| compound | symmetry | case | lab value | functional | remark | highest zone-center phonon [cm-1] |
|---|---|---|---|---|---|---|
| HfS$_{2}$ (hafnium disulfide) | - | atomically thin sheet | - | SevenNet-0 (machine-learned potential) | without LO-TO splitting | 319 |
| Pb$_{2}$HfTiO$_{6}$ | Pmm2 | -0.5% biaxial strain in the (001) plane | - | PET-MAD-S 1.6 (machine-learned potential) | without LO-TO splitting | 723 |
| Au3AgSn4 | R3 | - | - | PET-OMAD-S (machine-learned potential) | without LO-TO splitting | 142 |
| Sr$_{2}$RuBiO$_{6}$ | P4/mmm | - | - | MACE-MPA-0 (machine-learned potential) | without LO-TO splitting | 609 |
| SiO$_{2}$ (silica) | P6$_{5}$22 | -0.75% uniaxial strain along [0001] | unstrained SiO2 (rutile (stishovite), P42/mnm): highest zone-centre phonon = 967 cm⁻¹ (Raman scattering) | PBEsol | without LO-TO splitting | 1242 |
| PbI$_{2}$ (lead(II) iodide) | - | atomically thin sheet, +1% biaxial strain in its plane | - | CHGNet 0.3.0 (machine-learned potential) | without LO-TO splitting | 65 |
| rutile titanium dioxide | - | -1.5% biaxial strain in the (100) plane | unstrained TiO2 (rutile, P42/mnm): highest zone-centre phonon = 826 cm⁻¹ (Raman) | GFN1-xTB (tight binding) | without LO-TO splitting | 677 |
| Mo6AlGe | Pm-3 | - | - | PET-MAD-S 1.6 (machine-learned potential) | without LO-TO splitting | 337 |
| Sc$_{2}$InAlN$_{4}$ | R-3m | -1% uniaxial strain along [0001] | - | PBEsol | without LO-TO splitting | 676 |
| Ta$_{3}$Ti$_{2}$C$_{5}$ | C2/m | - | - | PET-OMat-S (machine-learned potential) | without LO-TO splitting | 662 |
| CuZnAlAs2 | Pmmm | - | - | SevenNet-l3i5 (machine-learned potential) | without LO-TO splitting | 260 |
| Pb$_{3}$S$_{2}$Se | P-3m1 | +0.75% uniaxial strain along [0001] | - | SevenNet-0 (machine-learned potential) | without LO-TO splitting | 220 |
| ordered CdS$_{0.5}$Se$_{0.5}$ | R3m | -3% biaxial strain in the (0001) plane | - | PBEsol | without LO-TO splitting | 276 |
| CuAl | Pm-3m | - | - | PBE | without LO-TO splitting | 241 |
| CuPt-ordered Ga$_{0.5}$Al$_{0.5}$As | - | - | - | LDA | without LO-TO splitting | 365 |
| Pt$_{3}$Hg | Pm-3m | +1.6% biaxial strain in the (111) plane, other dimensions held | - | LDA | without LO-TO splitting | 174 |